TaNbC2 (space group P4/mmm) by PET-MAD-S 1.6 (machine-learned potential) => mean atomic volume 11 Å³ per atom
trigonal MgB2Cl8 (space group P-3m1, no. 164) by PBEsol+D3 => calculated electronic band gap 3.3 eV
rhombohedral LaYAl2O6 (space group R32, no. 155), (0001) in-plane biaxial strain of +2.4%, no out-of-plane cell relaxation by PET-OMAD-S (machine-learned potential) => strain energy 17.82 meV/atom, mean in-plane stress (negative in compression) 10.76 GPa
cubic MgIr2O4 (space group Fd-3m, no. 227), +2% equibiaxial strain in (001) by DFT (PBEsol) (remark: doubtful) => hole effective mass (harmonic mean over directions) 4.180 mₑ
trigonal PbSi4C5 (space group P3m1, no. 156) by GFN1-xTB (tight binding) => effective mass of electrons 0.98 mₑ
cubic caesium lead triiodide (space group Pm-3m, no. 221) by DFT (PBEsol) => effective mass of electrons 0.15 mₑ
SnSi4C5 (space group I-4m2) by PBE+D3(BJ) => effective mass of electrons 0.30 mₑ
trigonal HfV2Si3C6 (space group P31m, no. 157) by DFT (PBE) => mean atomic volume 12 Å³ per atom
Mg3SnSe2Te2 (space group Pmmm), +1.5% uniaxial strain along [001] by DFT (PBEsol) => density of states N(E) averaged over approximately EF ± 0.2 eV 0.069 states/eV per atom, strain energy 1.351 meV/atom, applied uniaxial stress (σ > 0 for tension) 1.165 GPa
rhombohedral Mg6ZnO7 (space group R-3m, no. 166), uniaxially strained by -1.6% along [0001] by PET-OMAD-S+D3(BJ) (machine-learned potential) => mean atomic volume 9 Å³ per atom
trigonal CdZnSeTe (space group P3m1, no. 156) by DFT (LDA) => mean atomic volume 27 Å³ per atom
NaZn2 (space group P6/mmm), at 16 GPa by DFT (PBEsol) (remark: doubtful) => Fermi-surface average of vF 9.976 10⁵ m/s
monoclinic KBaFe4As4 (space group C2/m, no. 12) by DFT (PBEsol) => mean atomic volume 19 Å³ per atom
tetragonal TiWRuCu (space group P4mm, no. 99) by DFT (PBE) => lattice parameter a 3.143 Å, c-axis length 5.917 Å, calculated density 11.26 g/cm³, average nearest-neighbour interatomic distance 2.609 Å
L10 FePt (space group P4/mmm), +1% biaxial strain in the (001) plane by DFT (LDA) => magnetization M 1.5 μB per atom [measured: unstrained FePt (P4/mmm): net moment 1.7 μB/atom]
Lu2GaAlO6 (space group R3) by SevenNet-0+D3(BJ) (machine-learned potential) (remark: without LO-TO splitting) => highest-frequency Γ mode without LO–TO splitting 659 cm⁻¹
tetragonal ordered Hf0.5Ti0.5Se2 (space group P-4m2, no. 115) by MACE-MPA-0 (machine-learned potential) (remark: without LO-TO splitting) => highest-frequency Γ mode without LO–TO splitting 217 cm⁻¹
ZrTiO4 (space group Cmmm) by DFT (PBEsol) => calculated minimum vertical band gap 2.273 eV [measured: ZrTiO4 (alloy, Pbcn): band gap 3.65 eV (diffuse reflectance at room temperature)]
Cs2RbGe3I9 (space group P-3m1) by HSE06@PBE => calculated electronic band gap 1.0 eV
trigonal ordered Sc0.5In0.5N (space group P3m1, no. 156) by MACE-MPA-0 (machine-learned potential) (remark: without LO-TO splitting) => highest-frequency Γ mode without LO–TO splitting 589 cm⁻¹
rhombohedral Sb2Se2Te (space group R-3m, no. 166) by hybrid DFT (HSE06) => calculated electronic band gap 0.4 eV
LiAsBr4 (space group C2/m) by vdW-DF-cx => lowest zone-center optical phonon frequency (negative if imaginary) 54.96 cm⁻¹
trigonal Sn5C7Si4 (space group P3m1, no. 156) by LDA+SOC (remark: doubtful: it includes the strain energy of another functional's geometry) => formation energy from the elements 0.9 eV/atom
cubic Sr2PbMoO6 (space group Fm-3m, no. 225), pressurized to 4.5 GPa by DFT (PBE) (remark: doubtful: the gap is so narrow that the bands may be inverted) => hole effective mass (harmonic mean over directions) 0.282 mₑ